Calculated properties

ZrNbP (Pnma) was studied in DFT-r2SCAN, where its volume equals 17.1 A^3/atom. When ZrNbP (Pnma) is measured, the volume is 17.08 Å³/atom (diffraction).
trigonal ordered GaSe0.5S0.5 (P-3m1) was studied in rev-vdW-DF2, where its volume equals 23.5 A^3/atom.
Within r²SCAN+rVV10, tetragonal La2SrTe4 (I-42d) is found to have a volume of 33.0 A^3/atom.
Within r²SCAN+rVV10, tetragonal Ge4IrLi (I4/mcm) is found to have a volume of 15.6 A^3/atom.
Within DFT-r2SCAN, CrOs3 (P63/mmc) is found to have a volume of 13.5 A^3/atom.
trigonal Be35IrO36 (P3m1) was studied in DFT-r2SCAN, where its volume equals 7.1 A^3/atom.
Within DFT-r2SCAN, hexagonal Co12Ge7Sc2 (P-6) is found to have a volume of 13.0 A^3/atom.
Y4TeS2 (Cmcm) was studied in r²SCAN+rVV10, where its volume equals 24.5 A^3/atom.
Within r²SCAN+rVV10, Sb2O2(SO3) (Aem2) is found to have a volume of 14.7 A^3/atom.
monoclinic O7Sc2Ti2 (C2/m) was studied in r²SCAN+rVV10, where its volume equals 13.0 A^3/atom.
monoclinic Mn4O15Sr7 (P2_1/c) was studied in r²SCAN+U, where its volume equals 13.1 A^3/atom.
CaHfN2 (R-3m) was studied in DFT-r2SCAN, where its volume equals 13.0 A^3/atom.